First-principles data

Q: What does PET-OMAD-S (machine-learned potential) give for Hf₃Ir₅ (Pbam, #55)?
A: The enthalpy of formation is -0.8 eV atom⁻¹.

Q: What does PBEsol+SOC give for TaV₅Rh₂ (P-4m2, #115) ((001) biaxial strain, ε = -1%) (remark: doubtful: the average over energy may be far from the value at the Fermi level itself, and can even change the other way)?
A: The density of states within about 0.2 eV of the Fermi energy is 0.846 states/eV per atom.

Task: estimate the PET-MAD-S 1.6 (machine-learned potential) result for MgSc₂SnN₄ (Pmm2, #25).
Answer: polycrystalline shear modulus in the Voigt-Reuss-Hill approximation 71.83 GPa, E_VRH 184.9 GPa, Poisson's ratio (Hill) 0.287, longitudinal wave speed c_L in a polycrystal 7.313 km/s, polycrystalline shear wave velocity 3.998 km/s and θ_D from elastic constants 559.6 K

Q: What does HSE06+D3(BJ) give for NS₂ (P4₂nm, #102)?
A: The calculated E_g is 2.1 eV.

Task: estimate the PET-OMAD-S (machine-learned potential) result for In₂GaAl₂N₅ (I-4m2, #119).
Answer: polycrystalline shear modulus in the Voigt-Reuss-Hill approximation 76.14 GPa, E_VRH 197.9 GPa, elastic stiffness c11 293.8 GPa, elastic stiffness c12 66.21 GPa, elastic stiffness c13 134.8 GPa and elastic stiffness c33 219.8 GPa

Task: estimate the HSE06+D3 result for BI3 (P63/m) (at 4 GPa).
Answer: lattice parameter a 6.555 Å, length of lattice vector c 6.569 Å, crystal density 5.319 g/cm^3, average nearest-neighbor distance ⟨d_NN⟩ 2.093 Å, shortest I nearest-neighbour distance 2.093 Å and longest center-to-vertex distance in the I coordination polyhedron 2.093 Å
Experimentally, BI3 (BCl3 type, P63/m) at ambient pressure has a = 7 Å. Experimentally, BI3 (P63/m) at ambient pressure has a density of 3.96 g/cm³ (298 K).

Q: What does DFT (PBEsol) give for Au₂Ag₂Ga (P4/mbm, #127) (-3% uniaxial deformation along [110], cell otherwise fixed)?
A: The 589 nm reflectivity is 77.37 %, the real part of the complex refractive index at 589 nm is 1.103, the extinction coefficient k at 589 nm is 3.882, the real part of the complex refractive index at 193 nm is 1.254 and the extinction coefficient k at 193 nm is 1.442.

Task: estimate the r2SCAN meta-GGA result for Zr₃Ti₃Sn₂Ga (P-62m, #189).
Answer: density of states within about 0.2 eV of the Fermi energy 0.742 states/eV per atom

Task: estimate the DFT (PBEsol) result for bismuth oxyfluoride (BiOF) (R-3m, #166).
Answer: volume 15 Å³/atom
Experimentally, BiOF (P4/nmm) has a volume of 14.66 Å³/atom (diffraction).

Task: estimate the rMS-RPBEl result for Fe₂Pt₃Ni₂ (Cm, #8) ((010) biaxial strain, ε = -1%).
Answer: net magnetization 1.2 μB per atom

Q: What does PET-OMat-S (machine-learned potential) give for CuFeBi (P4/nmm, #129)?
A: The elastic stiffness c44 is 34.53 GPa, the Poisson's ratio (Hill) is 0.330, the longitudinal wave speed c_L in a polycrystal is 3.213 km/s, the polycrystalline shear wave velocity is 1.619 km/s and the θ_D from elastic constants is 206.9 K.

Q: What does r2SCAN meta-GGA give for BaHfTa₂O₈ (P-3m1, #164)?
A: The θ_D from elastic constants is 257.8 K.

Q: What does r2SCAN meta-GGA give for B1 aluminum nitride (-3% uniaxial deformation along [110], cell otherwise fixed)?
A: The electron effective mass is 0.36 m₀.

Q: What does optPBE-vdW give for HfSn₄S₄Se₆ (P3m1, #156) ((0001) biaxial strain, ε = +2%)?
A: The volume is 27 Å³/atom.

Q: What does PBEsol+SOC give for Ca₂Ti₂O₅ (P4/mmm, #123)?
A: The calculated E_g is 0.0 eV.

Task: estimate the DFT-LDA result for Ir₅Au (Cmmm, #65).
Answer: density of states within about 0.2 eV of the Fermi energy 1.301 states/eV per atom

Q: What does DFT (PBEsol) give for CrRuP (Pnma, #62) ((001) biaxial strain, ε = +0.8%)?
A: The net magnetization is 0.0 μB per atom.

Q: What does DFT (PBEsol) give for cesium uranyl chloride (Cs₂UO₂Cl₄) (C2/m, #12) (ε_biax = +2.25% in the (001) plane, all other strains zero)?
A: The softest optical mode frequency at q = 0 (negative if unstable) is 29.41 1/cm, the orientationally averaged electronic relative permittivity ε_r,∞ is 2.884 and the directionally averaged long-wavelength refractive index is 1.698.
When unstrained Cs2UO2Cl4 (C2/m) is measured, the refractive index is 1.674 (at 589 nm, middle principal value).

Q: What does HSE06 hybrid DFT give for V2NbGa2 (P4/mbm)?
A: The density of states within about 0.2 eV of the Fermi energy is 0.351 states/eV per atom.

Q: What does HSE06 hybrid DFT give for Ta₅VCo₁₀ (Immm, #71) (ε_biax = +3% in the (001) plane, all other strains zero)?
A: The density of states within about 0.4 eV of the Fermi energy is 0.426 states/eV per atom, the spin polarization around the Fermi energy is 29.69 % and the maximum site-projected spin moment is 1.905 μB.

Q: What does WC give for AlYMg₂ (Fm-3m, #225)?
A: The enthalpy of formation is -0.1 eV atom⁻¹.

Task: estimate the DFT (PBEsol) result for LaFeNb₂O₇Br (P4/mmm, #123).
Answer: enthalpy of formation -2.6 eV atom⁻¹

Task: estimate the DFT (PBEsol) result for YSc₂O₃ (P-3m1, #164).
Answer: enthalpy of formation -3.0 eV atom⁻¹

Q: What does r2SCAN meta-GGA give for RuSbP (Pmn2₁, #31)?
A: The polycrystalline shear modulus in the Voigt-Reuss-Hill approximation is 109.2 GPa, the E_VRH is 265.4 GPa, the Poisson's ratio (Hill) is 0.215, the longitudinal wave speed c_L in a polycrystal is 6.194 km/s and the polycrystalline shear wave velocity is 3.731 km/s.

Task: estimate the LAK result for Pd₂S₃ (R-3, #148) (remark: doubtful: it includes the strain energy of another functional's geometry).
Answer: enthalpy of formation -0.2 eV atom⁻¹

Task: estimate the r²SCAN+rVV10 result for TiMoSe₄ (Cmm2, #35).
Answer: enthalpy of formation -0.9 eV atom⁻¹

Task: estimate the HSE06 hybrid DFT result for CuVF₆ (R-3, #148).
Answer: volume 13 Å³/atom

Q: What does HSE06 hybrid DFT give for wurtzite AlP (P63mc) (-1.5% biaxial strain in the (0001) plane)?
A: The calculated E_g is 2.7 eV.
As measured, unstrained AlP (zincblende, F-43m) has a band gap of 2.52 eV (300 K, indirect).

Task: estimate the DFT (PBEsol) result for PtPd₃Co₄ (I4/mmm, #139).
Answer: crystal density 12.23 g/cm^3, average nearest-neighbor distance ⟨d_NN⟩ 2.611 Å, lattice parameter a 3.725 Å, length of lattice vector c 14.67 Å and average Co-site bond length (12 nearest neighbors) 2.621 Å

Q: What does r2SCAN meta-GGA give for Ga₂Sc₄N₃P₃ (P3m1, #156)?
A: The volume is 18 Å³/atom.

Q: What does DFT (PBEsol) give for Zn₄SSeTe₂ (P-4m2, #115)?
A: The enthalpy of formation is -0.5 eV atom⁻¹.

Q: What does GW (G0W0@r²SCAN) give for Zr₃TiO₈ (I-42m, #121) ((001) biaxial strain, ε = +0.8%)?
A: The calculated E_g is 5.3 eV.